DFT results

Formula & Symmetry & Case & Theory & Remark & Magnetic moment per atom [μ_B/atom] & lab value \\
\hline
Fe3Ni & P2/m & -1% uniaxial strain along [100] & MS1 & - & 2.15 & - \\
hexagonal Fe$_6$AlGe & P-6m2, #187 & opposite spins on successive (0001) layers & PBEsol & - & 0.00 & - \\
trigonal Cr$_4$Zn$_2$CAs & P-3m1, #164 & - & LDA & - & 0.10 & - \\
orthorhombic FePd$_3$Au & Cmcm, #63 & cell parameters taken from FePd$_3$Cu & r²SCAN & - & 0.83 & - \\
orthorhombic VNb$_2$WSe$_8$ & Pmm2, #25 & - & PBEsol+SOC & doubtful & 0.14 & - \\
tetragonal USbTe & I4/mmm, #139 & - & LDA (VWN) & - & 0.79 & USbTe (P4/nmm): saturation moment per atom 0.64 μB (5 K, spontaneous moment from easy-axis magnetisation) \\
cubic PuGe$_3$ & Pm-3m, #221 & - & r²SCAN & not the ground state & 1.29 & - \\
BaNdPt4 & F-43m & - & PBEsol+SOC & - & 0.56 & - \\
tetragonal Yb$_2$NiPdSb$_2$ & P-4m2, #115 & - & AM05 & 4f moments left out & 0.00 & - \\
cubic Ti$_3$GeO & Pm-3m, #221 & cell parameters taken from Ti$_3$PbO & HSE06 & - & 1.00 & - \\
tetragonal Pd$_4$Co$_5$ & I4/mmm, #139 & FM state & LDA & - & 1.12 & - \\
Sr2Ag2MnO2Se2 & I4/mmm & - & HSE06 & - & 0.54 & - \\
tetragonal Al$_4$Fe$_2$IrRh & P4/mmm, #123 & cell parameters taken from Ti$_4$Fe$_2$IrRh & N12 & - & 0.00 & - \\
monoclinic Ce$_2$NOCl & P2/m, #10 & - & PBEsol & - & 0.40 & - \\
HfNbMoS6 & R3 & - & mBEEF & not the ground state & 0.33 & - \\
tetragonal FePt$_3$Ni$_{12}$ & P4/mmm, #123 & at p = 4 GPa & r²SCAN & - & 0.81 & - \\
cubic Laves phase YCo$_2$ & Fd-3m, #227 & - & PBEsol+SOC & - & 0.55 & YCo2 (amorphous): saturation moment per atom 1.07 μB (approximate, moment per Co atom) \\
tetragonal Co$_2$FeAl$_4$ & I4mm, #107 & - & r²SCAN+SOC & - & 0.50 & - \\
rhombohedral CoNi & R-3m, #166 & - & optB86b-vdW & - & 1.10 & CoNi (Fm-3m): saturation moment per atom 1.2 μB (extrapolated to 0 K and infinite field, magnetic induction) \\
Ca6AlFeO2 & Fm-3m & - & r²SCAN & doubtful & 0.32 & - \\
Au4MnTe4 & I-42m & - & HSE06 & - & 0.45 & - \\
trigonal Co$_7$Al$_2$ & P-3m1, #164 & FM state & PBEsol & - & 1.07 & - \\
RuTl$_2$Cl$_2$Br$_4$ & C2/m, No. 12 & ε$_{biax}$ = -2.25% in the (010) plane & PBEsol & - & 0.22 & - \\
WCrIr6 & P4/mmm & - & r²SCAN & - & 0.27 & - \\
MgNiAg4Si2S8 & Amm2 & - & SOGGA11 & - & 0.12 & - \\
cubic SrCu$_3$Ge$_4$O$_{12}$ & Im-3, #204 & - & AM05 & - & 0.15 & - \\
AgFe2GaTe4 & Aem2 & - & r²SCAN & not the ground state & 0.96 & - \\
cubic VIn$_4$ & Im-3m, #229 & - & PBEsol & - & 0.18 & - \\
cubic KNiCl$_3$ & Pm-3m, #221 & cell parameters taken from KHgCl$_3$ & r²SCAN & - & 0.40 & - \\
cubic ErNiAs & F-43m, #216 & - & HSE06 & - & 1.00 & - \\
tetragonal FeRh$_4$CuGa$_2$ & P4/mmm, #123 & - & PBEsol & - & 0.57 & - \\
Gd2AgZn & P4/mmm & - & optB88-vdW+U+SOC & - & 3.71 & - \\